DFT results

Formula, Symmetry, Case, experiment, Functional, Remark, Result
Ag2BiAlSe4, "C2/m, monoclinic", -, -, DFT-r2SCAN, -, mean distance from the Al site to its 6 nearest neighbours 2.648 Å
Ni2Cu4Al, "R3m, rhombohedral", "biaxial ε_∥ = -0.8%, (0001) plane", -, DFT-PBEsol, -, magnetic moment 0.04 μB/atom
RbCuSi2, "P4_2/mmc, tetragonal", -, -, DFT-PBEsol, doubtful: it relaxed to a cell whose proportions differ from the given one's by over 8%, electron effective mass 0.10 m_e
KNp2Se6, Immm, -, "volume = 26.72 Å³/atom (296 K, diffraction)", SevenNet-l3i5 (machine-learned potential), -, volume 27.8 Å³/atom
Li3PuO4, "I4/mmm, tetragonal", -, -, SevenNet-0 (machine-learned potential), -, volume 10.3 Å³/atom
Rh6CoNiAl8, "I4/mmm, tetragonal", "biaxial ε_∥ = +3%, (001) plane", -, DFT-r2SCAN, -, volume 13.3 Å³/atom
K5CoSeO2, P4/mmm, -, -, DFT-PBEsol, -, volume 26.8 Å³/atom
SnNi5, "P-62m, hexagonal", -, -, DFT-r2SCAN, doubtful, shear modulus (Hill average) 67.55 GPa; Young's modulus (Hill average) 181.1 GPa; elastic constant C11 284.2 GPa; elastic constant C12 149.9 GPa; elastic constant C13 132.3 GPa; elastic constant C33 303.9 GPa